First-principles data

formula & case & theory & average volume per atom [Å³/atom] & experiment \\
\hline
arsenopyrite (iron arsenide sulfide) & under biaxial strain of -3% in the (100) plane & PET-OMat-S (machine-learned potential) & 13.8 & unstrained FeAsS (P21/c): volume = 14.62 Å³/atom (diffraction) \\